Calculated properties

Crystal, Space group, Case, Method, Remark, Result, expt.
LiNbO3-type MgTiO3, R3c, "+2% uniaxial strain along [11-20], other dimensions held", r2SCAN, without LO-TO splitting, top zone-centre optical mode 783 cm^-1, "unstrained MgTiO3 (R-3): highest zone-centre phonon 714 cm⁻¹ (powder, 293 K, Raman spectroscopy)"
rhombohedral HgSe2Te3Zn4, R3m, uniaxially strained by -1.2% along [11-20], PBEsol, -, calculated electronic band gap 0.00 eV, -
orthorhombic CGe3Pb2Sn2, Pmm2, -, PET-OMat-S (machine-learned potential), -, Voigt–Reuss–Hill shear modulus 23.16 GPa; VRH-averaged elastic modulus E 59.92 GPa; Poisson's ratio from the Hill-averaged bulk and shear moduli 0.294; longitudinal wave velocity of the polycrystalline aggregate 3.471 km s⁻¹; polycrystalline transverse sound velocity 1.876 km s⁻¹; ΘD (elastic) 205.8 K, -
orthorhombic Ba2S4SrZn, Cmmm, -, PBEsol, -, calculated electronic band gap 1.17 eV, -
rhombohedral CGe3, R3m, uniaxially strained by -1.5% along [11-20], SCAN, -, N(E) within ~0.2 eV of EF 0.127 states/eV per atom, -
tetragonal Nb2Pb, I4/mmm, -, SevenNet-0 (machine-learned potential), -, lowest zone-center optical phonon frequency (negative if imaginary) 106.0 cm^-1, -
trigonal In4N2PSb, P3m1, -, MS1, -, cell volume per atom 22.2 A^3/atom, -
Ba2O5I, C2, on the lattice of Sr2O5I, PBEsol, -, N(E) within ~0.2 eV of EF 0.443 states/eV per atom, -
monoclinic BrClSb2Se2, Pm, -, r²SCAN+D3(BJ), -, maximum phonon frequency at Γ (simulation cell) 220.2 cm^-1; formation energy referenced to the P3m1 phases of SbSeCl and SbSeBr 1.246 meV atom⁻¹, -
hexagonal AgAl2CuO4, P-6m2, -, PBEsol, -, calculated electronic band gap 1.22 eV, -
rhombohedral Ga2Se3TeTl2, R3m, -, HISS, -, calculated direct band gap 0.724 eV, -
monoclinic BiCa2O6Sb, C2/m, -, PBEsol, -, cell volume per atom 13.9 A^3/atom, -
monoclinic Bi2SSe2, C2/m, -, r²SCAN+D3(BJ), -, cell volume per atom 29.1 A^3/atom, -
rhombohedral Pd3Y2Zn, R-3m, -, rVV10, -, cell volume per atom 19.3 A^3/atom, -
CaY2Au3, P4/mmm, -, rev-vdW-DF2, -, formation energy per atom -0.90 eV per atom, -
Mg3Te2S, Cc, -1.5% biaxial strain in the (001) plane, r2SCAN, -, static dielectric constant ε0 7.1, -
CaZr2TeO8, Cmmm, -3% biaxial strain in the (001) plane, r2SCAN, -, E(ε) − E(0) 24.16 meV atom⁻¹; mean in-plane stress σ∥ (positive = tensile) -10.34 GPa, -
rhombohedral CuPtSrZn, R3m, -, r2SCAN, -, lowest zone-center optical phonon frequency (negative if imaginary) 68.58 cm^-1, -
trigonal AlGaInN3, P3m1, -, PBEsol, -, cell volume per atom 12.4 A^3/atom, -
orthorhombic BaEuGe6Ir2, Amm2, -, PBEsol, -, lowest zone-center optical phonon frequency (negative if imaginary) 70.17 cm^-1, -
rhombohedral B2NP, R3m, -, PET-OMAD-S (machine-learned potential), -, cell volume per atom 8.7 A^3/atom, -
orthorhombic Co2FeGe4MnSc2, C222, -, PBEsol+DMFT, not the ground state, largest long-lived d-shell local moment in the paramagnetic state 2.794 μB; max. d-shell μ_inst 3.118 μB, -
orthorhombic Mo3Si2Ti, Fmm2, -, r2SCAN, -, mass density 7.440 g/cc; mean nearest-neighbour (NN) spacing 2.529 Å; unit cell dimension a 4.958 Å; b-axis length 8.452 Å; lattice parameter c 8.349 Å; average nearest-neighbor distance around Ti (CN = 15) 2.924 Å, -
orthorhombic Ag3Ba2P, Pmm2, -, PET-OMat-S (machine-learned potential), -, bulk elastic modulus 40 GPa, -
B2 MnNi, Pm-3m, "ε = +4.5% along [001], all other strain components zero", MEAM (force field), -, lowest zone-center optical phonon frequency (negative if imaginary) 281.1 cm^-1, -
tetragonal CdNa2O4Pb, I-42m, -, PBEsol, -, maximum phonon frequency at Γ (simulation cell) 548.2 cm^-1, -
WTaRuNi, Pmmm, -, PET-OMat-S (machine-learned potential), -, Voigt–Reuss–Hill shear modulus 77.71 GPa; VRH-averaged elastic modulus E 211.2 GPa; Poisson's ratio from the Hill-averaged bulk and shear moduli 0.358; longitudinal wave velocity of the polycrystalline aggregate 4.866 km s⁻¹; polycrystalline transverse sound velocity 2.285 km s⁻¹; ΘD (elastic) 313.1 K, -
AuCd2Ga, R3m, -, r²SCAN+SOC, -, formation energy per atom -0.03 eV per atom, -
tetragonal IrPdTi4, P4/mmm, -, HSE06, -, formation energy per atom -0.68 eV per atom, -
cubic AlN3Zr4, Pm-3m, -, TM, -, calculated electronic band gap 0.00 eV, -
SrMgCu2Zn2, P-3m1, -, r2SCAN, -, formation energy per atom -0.17 eV per atom, -
K2ZrF6, P-31m, -, PBEsol, -, bulk elastic modulus 31 GPa, -